Simulation summary

crystal, space group, case, theory, remark, result, expt.
MgHfO3, "R3c, #161", -, PBE0, -, calculated least direct gap 7.66 eV; density 7.32 g/cm³; energy above competing phases 30 meV/atom, -
Rh3Bi2S2, "C2/m, #12", -, DFT (r2SCAN), -, mean surface energy of the equilibrium shape 0.39 J/m²; share of the equilibrium shape on its main form of face 63 %; flatness of the equilibrium shape 3.319; elongation of the equilibrium shape 1.15; sphericity of the equilibrium shape 0.69; formation energy of a 5 nm particle -0.338 eV per atom, -
AlSiCN, "P3m1, #156", -, DFT (r2SCAN), -, bulk modulus 217 GPa, -
ErRhSn, P-62m, no spin, DFT (r2SCAN), -, volume 20.4 Å³/atom, ErRhSn (P-62m): volume = 20.32 Å³/atom (diffraction)
β-Ta2N, -, -, r2SCAN+rVV10, -, volume 13.2 Å³/atom, -
CsHgTe, "C2/m, #12", -, hybrid DFT (HSE06), -, calculated band gap 1.97 eV, -
Rh3Si4, Pnma, "(011) surface, slab: large", DFT (r2SCAN), -, adsorption energy of CO by r2SCAN -1.168 eV, -
MgBiSb, "I4/mmm, #139", no spin, r2SCAN+rVV10, -, volume 30.2 Å³/atom, -
Rh2MoO6 (100) surface, "P42/mnm, #136", -, r2SCAN+rVV10, -, work function 5.98 eV, -
Ca2ZnN2, "I4/mmm, #139", -, HSEsol, -, magnetic moment 0.00 μB/atom, -
La6CoPd2 (11-20) surface, "P-62m, #189", -, "PET-MAD, on structures that it relaxed and DFT didn't", "on the first side of (11−20), next to La and Pd", "energy of H2's fragments side by side by a learned potential, which relaxed the structures -0.89 eV", -
W6Mo (10-11) surface, "R-3, #148", -, DFT (r2SCAN), -, work function 4.22 eV, -